compound  symmetry  case  method  remark  result  experiment
chalcopyrite MgSnAs2  I-42d  (110) surface, 8.6 Å film  DFT (PBEsol)  -  ionization energy 5.2 eV  -
Mo3ReS8  Pmm2  neutral S vacancy (site 3 of 4), 24-atom cell  PBE+D3(BJ)  doubtful  density of states within about 0.4 eV of the Fermi level 0.329 states/eV per atom  -
IrPtSi2  P21/m  -  DFT (PBE)  -  lattice constant a 5.472 Å; lattice constant b 3.582 Å; lattice constant c 6.095 Å  -
Ga2S2Te  I41md  neutral Te vacancy, 30-atom cell, from the pure elements  DFT (PBE)  doubtful: it includes the strain energy of another functional's geometry  formation energy 1.8 eV  -
FeB-type YPt  #62  -  DFT (r2SCAN)  -  density of states within about 0.2 eV of the Fermi level 0.535 states/eV per atom  -
cubic LiIn  #221  neutral indium on the lithium site (InLi), 32-atom cell  DFT (LDA)  -  density of states within about 0.4 eV of the Fermi level 0.293 states/eV per atom  -
monoclinic Ge$_{5}$S$_{2}$Te$_{3}$  #8  -  PET-MAD-S 1.6 (machine-learned potential)  -  bulk modulus 29 GPa  -
monoclinic SbVSe$_{4}$  #10  -  PBE+D3(BJ)  -  formation energy -0.4 eV per atom  -
trigonal Ga$_{3}$PAsSb  #156  -  hybrid DFT (HSE06)  -  calculated smallest direct gap 0.454 eV  -
tetragonal InLiO  #123  magnesium incorporated on the lithium sublattice (MgLi), under -1.5% of biaxial strain in the (001) plane (on the ordered crystal's own axes), 25% Mg  DFT (PBEsol)  -  lattice constant a 2.938 Å; lattice constant c 4.669 Å; mean distance from the doped site to its 4 nearest neighbours 2.041 Å; change in volume per atom 4.643 %  -
(101)-oriented tetragonal MnFe surface  #123  9.9 Å film  PET-OMat-S (machine-learned potential)  -  surface energy 2.5 J/m²  -
MgZnSe$_{2}$  -  (11$\bar{2}$0) slab, about 8 Å thick  revPBE  -  ionization energy 6.0 eV  -
cubic K$_{2}$AgSbCl$_{6}$  -  -  DFT (r2SCAN)  -  mean electronic relative permittivity 3.993; long-wavelength refractive index (mean over directions) 1.998; birefringence (extraordinary less ordinary index) 0.000  -
P-AuBr  -  -  DFT (LDA)  -  calculated band gap 1.4 eV  -
cubic CaSO$_{4}$  #216  -  HSE06@PBE  -  calculated smallest direct gap 6.683 eV  -
(11$\bar{2}$0)-oriented rhombohedral Sn$_{4}$GeSeTe$_{4}$ surface  #160  8.7 Å film  AM05  doubtful: it includes the strain energy of another functional's geometry  surface energy 0.3 J/m²  -
monoclinic Al$_{8}$Se$_{5}$S$_{3}$  #6  -  PBE+D3(BJ)  -  lattice constant a 6.339 Å; lattice constant b 3.662 Å; lattice constant c 16.18 Å  -
CsCl-type CsH  Pm-3m  (110) surface, 5.4 Å film  DFT (PBE)  -  calculated smallest direct gap 2.622 eV  CsH (Fm-3m): band gap 4.4 eV (at zero pressure)
Pd3Ni4Ge4Si  Fmm2  Zn substituting for Pd (site 1 of 2), 1 in 6  DFT (LDA)  -  density of states within about 0.4 eV of the Fermi level 0.463 states/eV per atom  -
HfTiSi2  Pmc21  neutral Ti vacancy, 32-atom cell  DFT (PBE)  -  density of states within about 0.4 eV of the Fermi level 0.417 states/eV per atom  -
rhombohedral NaNbO$_{3}$  #161  -  r2SCANh  -  calculated widest gap near the Fermi level 4.064 eV; calculated gap between filled and empty levels 4.064 eV  NaNbO3 (orthorhombic perovskite, Pbcm): band gap 3.45 eV
MnP-type PdSi  #62  -  DFT (PBE)  -  formation energy -0.5 eV per atom  formation enthalpy -54 kJ/mol
fluorite-type CoSi$_{2}$  -  -  DFT (r2SCAN)  -  volume 13 Å³ per atom  volume 12.87 Å³/atom (diffraction)
rock-salt SnAs  #225  phosphorus incorporated on the arsenic sublattice (PAs), 1 in 16  DFT (r2SCAN)  doubtful: it includes the strain energy of another functional's geometry  substitution energy 0.2 eV  -
(100)-oriented orthorhombic IrSi surface  -  11.1 Å film  DFT (PBE)  -  mean distance to the nearest neighbour 2.395 Å; distance between the film's outermost nuclei 10.03 Å; shortest distance between two atoms 2.362 Å  -
(11$\bar{2}$0)-oriented WC-type WN surface  -  10.0 Å film  DFT (PBE)  -  density of states within about 0.2 eV of the Fermi level 0.474 states/eV per atom  -
(11$\bar{2}$0)-oriented rhombohedral In$_{2}$Ga$_{2}$AlAs$_{5}$ surface  #160  6.2 Å film  DFT (PBEsol)  -  mean distance to the nearest neighbour 2.480 Å; distance between the film's outermost nuclei 4.841 Å; shortest distance between two atoms 2.427 Å  -
monoclinic K$_{4}$AgAuBiSb  #8  -  DFT (PBE)  -  volume 36 Å³ per atom  -
B2 CoAl  #221  -  DFT (PBE)  -  density of states within about 0.4 eV of the Fermi level 0.447 states/eV per atom  -
(110)-oriented B1 InN surface  -  8.2 Å film  DFT (PBEsol)  -  surface energy 1.7 J/m²  -
monoclinic Sn$_{2}$Ge$_{3}$Si$_{3}$  #6  neutral germanium on the silicon site (GeSi) (next to 1 Ge and 3 Sn), 32-atom cell, from the pure elements  LAK  doubtful: it includes the strain energy of another functional's geometry  formation energy 0.0 eV  -
In3GaSb4  P-43m  -  MACE-MPA-0 (machine-learned potential)  -  volume 34 Å³ per atom  -